Simulation summary

BeCd₂STe₂ (P6₃mc, No. 186) by r2SCAN (remark: doubtful: two programs disagree under PBEsol) → lattice thermal conductivity κ_L along c at 300 K 2.362 W m-1 K-1
ordered HgS₀.₂Se₀.₈ (R3m, No. 160) by PBEsol (remark: doubtful) → lattice thermal conductivity κ_L along c at 300 K 0.790 W m-1 K-1
ordered Cd₀.₅Hg₀.₅S (P3m1, No. 156), 3/3 superlattice by PBEsol (remark: doubtful) → lattice thermal conductivity κ_L along c at 300 K 1.407 W m-1 K-1
Al₂GaN₃ (I4/mmm, No. 139), at 10 gigapascals by r2SCAN (remark: doubtful) → lattice thermal conductivity κ_L along c at 300 K 30.07 W m-1 K-1
CdHg₂Te₄Zn (P4̄2m, No. 111) by PBEsol (remark: doubtful) → lattice thermal conductivity κ_L along c at 300 K 1.552 W m-1 K-1
HgZnTe2 (R3m) by PBEsol (remark: doubtful) → lattice thermal conductivity κ_L along c at 300 K 1.939 W m-1 K-1
ε-indium(II) selenide by rev-vdW-DF2 (remark: doubtful: two programs disagree under rev-vdW-DF2) → lattice thermal conductivity κ_L along c at 300 K 1.266 W m-1 K-1 [experiment: InSe (γ, R3m): thermal conductivity 0.76 W/(m K) (along c)]
LaOI (P4/nmm) by r²SCAN+D3(BJ) (remark: doubtful: two programs disagree under rev-vdW-DF2) → lattice thermal conductivity κ_L along c at 300 K 1.128 W m-1 K-1
Al₃AsInP₃ (R3m, No. 160) by PBEsol (remark: doubtful) → lattice thermal conductivity κ_L along c at 300 K 14.37 W m-1 K-1
2H-molybdenum(IV) telluride (P6₃/mmc, No. 194), uniaxially strained by +2% along [0001] by rVV10 (remark: doubtful) → lattice thermal conductivity κ_L along c at 300 K 1.527 W m-1 K-1 [experiment: unstrained MoTe2 (P63/mmc): thermal conductivity 2.5 W/(m K) (single crystal, along c, 300 K, TDTR)]
GaAl4As3Bi2 (R3m) by r2SCAN (remark: doubtful) → lattice thermal conductivity κ_L along c at 300 K 8.437 W m-1 K-1
2H-stannic sulfide, uniaxially strained by -3% along [11̄00] by r²SCAN+D3(BJ) (remark: doubtful: two programs disagree under rev-vdW-DF2) → lattice thermal conductivity κ_L along c at 300 K 2.508 W m-1 K-1 [experiment: SnS2 (P-3m1): thermal conductivity 3.45 W/(m K) (nanostructure, 16 nm, in the basal plane, 295 K, microfabricated thermoelectric measurement platform)]
Mg2HgZn2Se5 (R3m) by r2SCAN (remark: doubtful) → lattice thermal conductivity κ_L along c at 300 K 0.646 W m-1 K-1
Al₂Ga₂PSb₃ (P3m1, No. 156) by PBEsol (remark: doubtful) → lattice thermal conductivity κ_L along c at 300 K 10.96 W m-1 K-1
sodium indate (NaInO₂) (R3m, No. 160) by PBEsol (remark: doubtful: two programs disagree under PBEsol) → lattice thermal conductivity κ_L along c at 300 K 4.971 W m-1 K-1
Al₂As₇BGa₄ (R3m, No. 160) by r2SCAN (remark: doubtful) → lattice thermal conductivity κ_L along c at 300 K 15.07 W m-1 K-1